r2SCAN predicts that B2AsP (R3m) has a lattice constant a of 3.296 Å, a lattice constant c of 32.30 Å, a density of 4.180 g/cm³ and a mean distance to the nearest neighbour of 1.991 Å.
Measurements on Si0.5Ge0.5 (diamond-type random alloy, Fd-3m) find a highest zone-centre phonon of 490 cm⁻¹ (film, 300 K, Raman scattering). SCAN predicts that SiGe (Pmma) (at 1.5 GPa) (remark: without LO-TO splitting) has a highest zone-center phonon frequency of 503 cm-1.
HSE06@PBE gives W3MoO12 (Pmm2) (-0.75% biaxial strain in the (100) plane) a computed band gap of 2.0 eV.
PBEsol gives Sc2AlN3 (Immm) a density of 4.261 g/cm³, a mean distance to the nearest neighbour of 2.126 Å, a lattice constant a of 3.061 Å, a lattice constant b of 4.419 Å, a lattice constant c of 9.157 Å and a mean distance from the Al site to its 6 nearest neighbours of 2.131 Å.
PBEsol predicts that PtPdSi2 (P21/m) (+2.4% uniaxial strain along [001]) has a longest distance from Pt to its first shell of neighbours of 2.954 Å and a mean transverse strain of -0.860 %.
PBEsol gives a sheet of B2PN (+1.5% biaxial strain in its plane) an energy relative to the unstrained cell of 11.60 meV/atom and a mean in-plane stress, positive in tension of 3.425 N/m.
r2SCAN predicts that Pb2CGe (P3m1) has a computed band gap of 0.0 eV.
HSE06@PBE gives CdZn2O3 (Cm) a computed band gap of 1.7 eV.
PBEsol predicts that CeMo2CSi2 (P4/mmm) (+1.5% biaxial strain in the (110) plane) has an energy relative to the unstrained cell of 6.022 meV/atom and a mean in-plane stress, positive in tension of 4.477 GPa.
Measurements on unstrained Ni3Sn4 (C2/m) find a volume of 17.86 Å³/atom (diffraction). PET-OMAD-S (machine-learned potential) predicts that Ni3Sn4 (C2/m) (+0.5% biaxial strain in the (001) plane) has a volume of 18 Å³/atom.
Experiment gives YFe2 (Fd-3m) an ordered moment of 1.77 μB (MgCu2 type, for Fe). PBEsol predicts that YFe2 (Fd-3m) has a density of states within about 0.2 eV of the Fermi level of 0.944 states/eV per atom, a spin polarisation near the Fermi level of 3.18 % and a largest spin moment on one atom of 1.719 μB.
AM05 gives AgZr2 (Cmmm) (remark: doubtful: it includes the strain energy of another functional's geometry) a formation energy of 0.0 eV/atom.
MACE-MPA-0 (machine-learned potential) gives Ni2Cu3 (C2/m) a volume of 12 Å³/atom.
PBE gives Sc2GaN3 (Immm) (on the lattice of Sc2InN3) a shear modulus (Hill average) of 65.48 GPa and a Young's modulus (Hill average) of 168.2 GPa.
In the lab, SiC (R3m) shows a volume of 10.36 Å³/atom (diffraction). PBEsol predicts that 4H-silicon carbide has a volume of 10 Å³/atom.
r2SCAN gives CrW3C2N2 (Fmm2) (+1.2% biaxial strain in the (001) plane) a volume of 10 Å³/atom.
LAK gives La2TiNiO6 (Fm-3m) a net magnetic moment of 0.2 μB/atom.
EAM (force field) predicts that MoWNi (P3m1) has a shear modulus (Hill average) of 39.71 GPa, a Young's modulus (Hill average) of 107.6 GPa, an elastic constant C11 of 200.6 GPa, an elastic constant C12 of 97.31 GPa, an elastic constant C13 of 75.19 GPa and an elastic constant C33 of 218.4 GPa.
LDA (VWN) gives PtSbSe3 (C2/m) a density of states within about 0.2 eV of the Fermi level of 0.438 states/eV per atom.
When Ni (Fm-3m) at ambient pressure is measured, the band gap is 0 eV (a metal, no gap). LDA predicts that Ni (Im-3m) (at 10 GPa) has a computed band gap of 0.0 eV.
PBEsol predicts that In6AsSb5 (Pm) has a volume of 34 Å³/atom.
PBE+D3(BJ) predicts that germanium tetrafluoride (I4/mmm) (at 2 GPa) has a mean electron effective mass of 0.67 m_e.
PET-OMat-S (machine-learned potential) predicts that TiSi2O6 (C2) has a volume of 15 Å³/atom.
PBEsol predicts that Pb2TeS (Fmmm) has a density of states within about 0.2 eV of the Fermi level of 0.310 states/eV per atom.
PBEsol gives MnNiF4 (Cmmm) (+2% biaxial strain in the (001) plane) a largest spin moment on one atom of 4.432 μB, an energy relative to the unstrained cell of 3.470 meV/atom and a mean in-plane stress, positive in tension of 2.774 GPa.
BLYP predicts that Ti3Ir3GeSi2 (P-6) has a density of states within about 0.2 eV of the Fermi level of 0.755 states/eV per atom.
mBJ predicts that luzonite-type Ga3AlAs4 has a mean electron effective mass of 0.11 m_e.
PBEsol gives Zr2Ta3C5 (R-3m) (-1.2% biaxial strain in the (0001) plane) a lattice constant a of 3.162 Å, a lattice constant c of 39.59 Å, a density of 11.41 g/cm³, a mean distance to the nearest neighbour of 2.238 Å, a shortest distance from Ta to its first shell of neighbours of 2.212 Å and a longest distance from Ta to its first shell of neighbours of 2.230 Å.
PBE gives zirconium titanate (Pc) a mean distance from the Zr site to its 7 nearest neighbours of 2.169 Å.
PBEsol predicts that Mn2IrCoGe2 (P-6m2) (-1% biaxial strain in the (0001) plane) has a strain normal to the (0001) plane of 0.643 %.
In experiments on GeO2 (P42/mnm), the highest zone-centre phonon is 870 cm⁻¹ (rutile, single crystal, B2g, Raman). PET-OMAD-S (machine-learned potential) gives tetragonal germania (remark: without LO-TO splitting) a highest zone-center phonon frequency of 810 cm-1.
PBE gives Ge4Si (Imma) (-0.75% biaxial strain in the (010) plane) a volume of 23 Å³/atom.